According to PBE, PdNi3Ge2Si2 [No. 6] ((010) in-plane biaxial strain of -0.75%) has a DOS within ~0.2 eV of EF of 0.292 states/eV per atom, an E(ε) − E(0) of 0.808 meV per atom and a half-trace of the in-plane stress tensor (compression negative) of -1.321 GPa.
At the LAK level, TiIn [P4/mmm] (+1.5% uniaxial strain along [100]) shows a DOS within ~0.2 eV of EF of 0.659 states/eV per atom and a Fermi velocity averaged over the Fermi surface of 4.357 10⁵ m/s.
According to LAK, Nb3WC4 [No. 221] (remark: doubtful) has a DOS within ~0.2 eV of EF of 0.365 states/eV per atom.
At the PW91 level, anti-CdI2-type ditungsten carbide shows a DOS within ~0.2 eV of EF of 0.474 states/eV per atom and a Fermi velocity averaged over the Fermi surface of 6.789 10⁵ m/s.
According to PBE, MoSi2-type Ti2Pd has a DOS within ~0.2 eV of EF of 0.660 states/eV per atom and a Fermi velocity averaged over the Fermi surface of 4.042 10⁵ m/s.
According to LDA (VWN), WMoO6 [No. 123] (remark: doubtful) has a DOS within ~0.2 eV of EF of 0.088 states/eV per atom.
At the PBEsol level, perovskite-type Sc3InB shows a DOS within ~0.2 eV of EF of 0.955 states/eV per atom, a shear modulus (VRH average) of 57.07 GPa, an E_Hill of 139.1 GPa, a C11 of 168.3 GPa, a C12 of 39.62 GPa and a C44 of 52.69 GPa.
At the PBE level, Hf2TaNbC4 [No. 12] shows a DOS within ~0.2 eV of EF of 0.297 states/eV per atom.
According to PBE, Mn3Ru3In2C2 [No. 47] (remark: not the ground state) has a DOS within ~0.2 eV of EF of 0.630 states/eV per atom, a spin polarisation near the Fermi level of -34.09 % and a maximum spin magnetic moment on a single atom of 2.832 Bohr magnetons.
According to WC, YZnSn [No. 46] has a DOS within ~0.2 eV of EF of 0.603 states/eV per atom.
At the LDA level, VS2 [Pnnm] shows a DOS within ~0.2 eV of EF of 0.748 states/eV per atom, a spin polarisation near the Fermi level of 25.54 % and a maximum spin magnetic moment on a single atom of 0.680 Bohr magnetons.
At the r2SCAN level, HfW2N3 [No. 164] shows a DOS within ~0.2 eV of EF of 0.366 states/eV per atom.
According to r2SCAN, Co2Ni2SiGe3 [Pm] (on the lattice of Pd2Ni2SiGe3) has a DOS within ~0.2 eV of EF of 0.431 states/eV per atom.
At the GFN1-xTB (tight binding) level, PbSi3C2Ge2 [No. 156] shows a DOS within ~0.2 eV of EF of 0.205 states/eV per atom.
At the PBE+D3(BJ) level, HfSTe [No. 156] shows a DOS within ~0.2 eV of EF of 0.228 states/eV per atom and a Fermi velocity averaged over the Fermi surface of 3.877 10⁵ m/s.
According to PBE, Ni3Si [Pm-3m] (remark: doubtful) has a DOS within ~0.2 eV of EF of 0.483 states/eV per atom.
According to PBE, ZrSi4C3Ge2 [No. 160] has a DOS within ~0.2 eV of EF of 0.312 states/eV per atom.
According to PBE, K2NiF4-type La2CoO4 ((110) in-plane biaxial strain of -2%) has a DOS within ~0.2 eV of EF of 0.364 states/eV per atom, a spin polarisation near the Fermi level of -65.59 %, a maximum spin magnetic moment on a single atom of 1.427 Bohr magnetons, an E(ε) − E(0) of 7.633 meV per atom and a half-trace of the in-plane stress tensor (compression negative) of -4.555 GPa. Experiment gives unstrained La2CoO4 (Cmce) an ordered moment of 2.9 μB (for Co).
According to PBE, PdPt3SiGe3 [No. 6] ((001) in-plane biaxial strain of -0.5%) has a DOS within ~0.2 eV of EF of 0.288 states/eV per atom.
At the PBE level, TiPdSi2 [No. 11] shows a DOS within ~0.2 eV of EF of 0.330 states/eV per atom.
At the PBE level, B2 nickel monoaluminide [No. 221] shows a DOS within ~0.2 eV of EF of 0.433 states/eV per atom, a Fermi velocity averaged over the Fermi surface of 7.114 10⁵ m/s, a shear modulus (VRH average) of 71.87 GPa, an E_Hill of 186.9 GPa, a C11 of 201.0 GPa and a C12 of 133.5 GPa. Experiment gives it a shear modulus of 71.5 GPa (B2, 298 K), a Young's modulus of 206 GPa (B2), a C11 of 212 GPa (B2, single crystal, 298 K) and a C12 of 135.4 GPa (single crystal).
At the PBEsol level, VGe2Sb [No. 160] ((0001) in-plane biaxial strain of +1.2%) shows a DOS within ~0.2 eV of EF of 0.759 states/eV per atom, a Fermi velocity averaged over the Fermi surface of 2.455 10⁵ m/s, an E(ε) − E(0) of 1.934 meV per atom and a half-trace of the in-plane stress tensor (compression negative) of 1.432 GPa.
At the r2SCAN level, TaMo7 [No. 12] (P = 16 GPa) shows a DOS within ~0.2 eV of EF of 0.498 states/eV per atom.
At the PBE level, Li4NbO4 [No. 87] (+3% equibiaxial strain in (001), other strain components zero) shows a DOS within ~0.2 eV of EF of 0.030 states/eV per atom.
At the BLYP level, a 2D slab of TaNbS4 shows a DOS within ~0.2 eV of EF of 0.775 states/eV per atom.
At the WC level, HfCoSi [F-43m] shows a DOS within ~0.2 eV of EF of 1.464 states/eV per atom, a Fermi velocity averaged over the Fermi surface of 1.724 10⁵ m/s, a spin polarisation near the Fermi level of -23.55 % and a maximum spin magnetic moment on a single atom of 0.398 Bohr magnetons.
At the PBEsol level, Co2Si [P63/mmc] (at 6 GPa) shows a DOS within ~0.2 eV of EF of 0.854 states/eV per atom.
According to PBE, Fe [Im-3m] (-0.8% biaxial strain in the (001) plane) has a DOS within ~0.2 eV of EF of 0.870 states/eV per atom, a Fermi velocity averaged over the Fermi surface of 4.503 10⁵ m/s, a spin polarisation near the Fermi level of 44.58 % and a maximum spin magnetic moment on a single atom of 2.078 Bohr magnetons. Measurements on unstrained Fe (Im-3m) find an ordered moment of 2.18 μB (for Fe, net of 3d and 4s parts, neutron diffraction).
According to PBEsol, a 2D slab of molybdenum ditelluride (under an in-plane biaxial strain of -1.6%) has a DOS within ~0.2 eV of EF of 0.271 states/eV per atom, an E(ε) − E(0) of 8.092 meV per atom and a mean in-plane 2D stress (positive = tensile) of -2.223 N/m.
At the PBEsol level, NbAl2 [I4/mmm] (on the lattice of MoAl2) shows a DOS within ~0.2 eV of EF of 1.070 states/eV per atom and a Fermi velocity averaged over the Fermi surface of 3.224 10⁵ m/s.
At the PBEsol level, rock salt zirconium nitride [No. 225] shows a DOS within ~0.2 eV of EF of 0.324 states/eV per atom, a Fermi velocity averaged over the Fermi surface of 10.42 10⁵ m/s, an E_Hill of 411.8 GPa, a C12 of 108.2 GPa and a C44 of 126.2 GPa. When it is measured, the Young's modulus is 510 GPa (fcc), the C12 is 88 GPa (295 K, neutron scattering) and the C44 is 138 GPa (rock salt).
At the PBEsol level, Si3C2Ge [No. 119] ((001) in-plane biaxial strain of -1.5%) shows a DOS within ~0.2 eV of EF of 0.209 states/eV per atom and a half-trace of the in-plane stress tensor (compression negative) of -4.346 GPa.